Formula; Symmetry; Functional; Remark; Result; observed
Ga8N3As4Sb; P3m1; MACE-MPA-0 (machine-learned potential); -; "Voigt–Reuss–Hill shear modulus 22.67 GPa; Hill-averaged Young's modulus 61.12 GPa; elastic stiffness coefficient c11 85.99 GPa; elastic stiffness coefficient c12 51.32 GPa; elastic stiffness coefficient c13 53.79 GPa; elastic stiffness coefficient c33 124.1 GPa"; -
Co2Pd3; C2/m, No. 12; MACE-MPA-0 (machine-learned potential); -; "Voigt–Reuss–Hill shear modulus 64.81 GPa; Hill-averaged Young's modulus 173.0 GPa; Poisson's ratio (Voigt–Reuss–Hill average) 0.335; polycrystalline longitudinal sound velocity 4.993 km s⁻¹; aggregate shear-wave velocity VS 2.489 km s⁻¹; Debye temperature (elastic) 346.0 K"; -
CdHg3S4; P-43m, No. 215; MACE-MPA-0 (machine-learned potential); -; "Voigt–Reuss–Hill shear modulus 15.01 GPa; Hill-averaged Young's modulus 40.87 GPa; elastic stiffness coefficient c11 59.14 GPa; elastic stiffness coefficient c12 44.33 GPa; elastic stiffness coefficient c44 23.99 GPa; Poisson's ratio (Voigt–Reuss–Hill average) 0.362"; -
AgInTe2; Amm2, No. 38; SevenNet-l3i5 (machine-learned potential); -; "Voigt–Reuss–Hill shear modulus 8.99 GPa; Hill-averaged Young's modulus 24.75 GPa; Poisson's ratio (Voigt–Reuss–Hill average) 0.377; polycrystalline longitudinal sound velocity 2.845 km s⁻¹; aggregate shear-wave velocity VS 1.264 km s⁻¹; Debye temperature (elastic) 129.5 K"; AgInTe2 (I-42d): longitudinal speed of sound = 3.125 km/s (polycrystal, 295 K, ultrasonic pulse-echo), transverse speed of sound = 1.504 km/s (polycrystal, 295 K, ultrasonic pulse-echo), Debye temperature = 155.9 K (extrapolated to 0 K)
In7P2AsSb4; R3m; PET-OMAD-S (machine-learned potential); -; "Voigt–Reuss–Hill shear modulus 20.79 GPa; Hill-averaged Young's modulus 54.28 GPa; elastic stiffness coefficient c11 78.64 GPa; elastic stiffness coefficient c12 31.65 GPa; elastic stiffness coefficient c13 27.89 GPa; elastic stiffness coefficient c33 86.76 GPa"; -
Cr4Zn2CN; P-3m1, No. 164; r2SCAN; doubtful: the cells may be in different spin or electronic states, so their differences needn't come from the stated change; "Voigt–Reuss–Hill shear modulus 120.6 GPa; Hill-averaged Young's modulus 298.7 GPa; elastic stiffness coefficient c11 350.2 GPa; elastic stiffness coefficient c12 68.34 GPa; elastic stiffness coefficient c13 139.3 GPa; elastic stiffness coefficient c33 324.3 GPa"; -
K2SrZn2S4; C2/m, No. 12; PET-MAD-S 1.6 (machine-learned potential); -; "Voigt–Reuss–Hill shear modulus 14.36 GPa; Hill-averaged Young's modulus 35.83 GPa; Poisson's ratio (Voigt–Reuss–Hill average) 0.247; polycrystalline longitudinal sound velocity 3.755 km s⁻¹; aggregate shear-wave velocity VS 2.176 km s⁻¹; Debye temperature (elastic) 243.2 K"; -
Hg2SiSe4; I-42m, No. 121; PBEsol; -; "Voigt–Reuss–Hill shear modulus 13.69 GPa; Hill-averaged Young's modulus 35.68 GPa; elastic stiffness coefficient c11 42.59 GPa; elastic stiffness coefficient c12 18.78 GPa; elastic stiffness coefficient c13 26.86 GPa"; -
Fe2CoNi9; P4/mmm, No. 123; MEAM (force field); -; "Voigt–Reuss–Hill shear modulus 92.83 GPa; Hill-averaged Young's modulus 239.1 GPa; elastic stiffness coefficient c11 277.1 GPa; elastic stiffness coefficient c12 143.6 GPa; elastic stiffness coefficient c13 142.8 GPa; elastic stiffness coefficient c33 279.2 GPa"; -
EuZnSbF; P4/nmm, No. 129; SevenNet-0 (machine-learned potential); -; "Voigt–Reuss–Hill shear modulus 15.42 GPa; Hill-averaged Young's modulus 42.02 GPa; elastic stiffness coefficient c11 86.01 GPa; elastic stiffness coefficient c12 43.40 GPa; elastic stiffness coefficient c13 37.62 GPa; elastic stiffness coefficient c33 59.57 GPa"; -
HgCdSeTe; Pmn21, No. 31; Stillinger-Weber (force field); -; "Voigt–Reuss–Hill shear modulus 20.52 GPa; Hill-averaged Young's modulus 53.76 GPa; Poisson's ratio (Voigt–Reuss–Hill average) 0.310; polycrystalline longitudinal sound velocity 3.254 km s⁻¹; aggregate shear-wave velocity VS 1.707 km s⁻¹; Debye temperature (elastic) 181.7 K"; -
Mg6S5Te; R3; PET-OMat-S (machine-learned potential); -; "Voigt–Reuss–Hill shear modulus 17.12 GPa; Hill-averaged Young's modulus 46.02 GPa; elastic stiffness coefficient c11 75.14 GPa; elastic stiffness coefficient c12 41.38 GPa; elastic stiffness coefficient c13 34.88 GPa; elastic stiffness coefficient c33 71.14 GPa"; -
Tm3PbGe; Pm-3m; PET-OMat-S (machine-learned potential); -; "Voigt–Reuss–Hill shear modulus 29.34 GPa; Hill-averaged Young's modulus 74.43 GPa; elastic stiffness coefficient c11 147.3 GPa; elastic stiffness coefficient c12 6.69 GPa; elastic stiffness coefficient c44 14.83 GPa; Poisson's ratio (Voigt–Reuss–Hill average) 0.268"; -
CdZn4SeTe4; Cm, No. 8; SevenNet-l3i5 (machine-learned potential); -; "Voigt–Reuss–Hill shear modulus 17.53 GPa; Hill-averaged Young's modulus 46.29 GPa; elastic stiffness coefficient c11 71.20 GPa; elastic stiffness coefficient c12 31.37 GPa; elastic stiffness coefficient c13 25.72 GPa; elastic stiffness coefficient c33 77.88 GPa"; -
CoAu2Sn4; C2/m; MACE-MPA-0 (machine-learned potential); -; "Voigt–Reuss–Hill shear modulus 24.03 GPa; Hill-averaged Young's modulus 65.03 GPa; Poisson's ratio (Voigt–Reuss–Hill average) 0.353; polycrystalline longitudinal sound velocity 3.270 km s⁻¹; aggregate shear-wave velocity VS 1.558 km s⁻¹; Debye temperature (elastic) 185.6 K"; -
Mg2SSe; I-42d, No. 122; vdW-DF2; -; "Voigt–Reuss–Hill shear modulus 20.26 GPa; Hill-averaged Young's modulus 53.31 GPa; elastic stiffness coefficient c11 63.68 GPa; elastic stiffness coefficient c12 40.48 GPa; elastic stiffness coefficient c13 40.57 GPa"; -
TaPt7; Fm-3m, No. 225; PET-MAD-S 1.6 (machine-learned potential); -; "Voigt–Reuss–Hill shear modulus 97.79 GPa; Hill-averaged Young's modulus 257.9 GPa; elastic stiffness coefficient c11 342.1 GPa; elastic stiffness coefficient c12 184.7 GPa; elastic stiffness coefficient c44 113.1 GPa; Poisson's ratio (Voigt–Reuss–Hill average) 0.319"; -
Hf3PdCu2Zn3; P-62m, No. 189; MACE-MPA-0 (machine-learned potential); -; "Voigt–Reuss–Hill shear modulus 33.82 GPa; Hill-averaged Young's modulus 92.43 GPa; elastic stiffness coefficient c11 173.4 GPa; elastic stiffness coefficient c12 76.48 GPa; elastic stiffness coefficient c13 108.3 GPa; elastic stiffness coefficient c33 117.5 GPa"; -
BeZnGe2N4; Aem2, No. 39; PET-OMAD-S (machine-learned potential); -; "Voigt–Reuss–Hill shear modulus 110.1 GPa; Hill-averaged Young's modulus 274.0 GPa; largest normal-mode wavenumber at the simulation cell's Brillouin-zone center 775.3 cm^-1; total energy with respect to the I-4-ordered phase 47.48 meV atom⁻¹; Poisson's ratio (Voigt–Reuss–Hill average) 0.245; polycrystalline longitudinal sound velocity 7.642 km s⁻¹"; -
BaAu3Ni2; P6/mmm, No. 191; r2SCAN; -; "Voigt–Reuss–Hill shear modulus 40.52 GPa; Hill-averaged Young's modulus 108.0 GPa; elastic stiffness coefficient c11 139.9 GPa; elastic stiffness coefficient c12 77.71 GPa; elastic stiffness coefficient c13 91.82 GPa; elastic stiffness coefficient c33 185.0 GPa"; -
Mn2Co2PtNi3; C2/m, No. 12; PET-OMat-S (machine-learned potential); not the ground state; "Voigt–Reuss–Hill shear modulus 80.21 GPa; Hill-averaged Young's modulus 213.6 GPa; largest normal-mode wavenumber at the simulation cell's Brillouin-zone center 332.3 cm^-1; Poisson's ratio (Voigt–Reuss–Hill average) 0.332; polycrystalline longitudinal sound velocity 5.562 km s⁻¹; aggregate shear-wave velocity VS 2.792 km s⁻¹"; -
Ta5C3Sb2; R-3m; PET-OMat-S (machine-learned potential); -; "Voigt–Reuss–Hill shear modulus 78.59 GPa; Hill-averaged Young's modulus 207.9 GPa; elastic stiffness coefficient c11 291.6 GPa; elastic stiffness coefficient c12 121.2 GPa; elastic stiffness coefficient c13 161.1 GPa; elastic stiffness coefficient c33 289.3 GPa"; -
Zr3ReAl3Si2; P-62m, No. 189; SevenNet-l3i5 (machine-learned potential); -; "Voigt–Reuss–Hill shear modulus 42.27 GPa; Hill-averaged Young's modulus 114.9 GPa; elastic stiffness coefficient c11 179.6 GPa; elastic stiffness coefficient c12 106.7 GPa; elastic stiffness coefficient c13 115.3 GPa; elastic stiffness coefficient c33 187.3 GPa"; -
HgCd2SSe2; Cm, No. 8; PET-OMat-S+D3(BJ) (machine-learned potential); -; "Voigt–Reuss–Hill shear modulus 14.21 GPa; Hill-averaged Young's modulus 39.05 GPa; Poisson's ratio (Voigt–Reuss–Hill average) 0.374; polycrystalline longitudinal sound velocity 3.392 km s⁻¹; aggregate shear-wave velocity VS 1.521 km s⁻¹; Debye temperature (elastic) 168.8 K"; -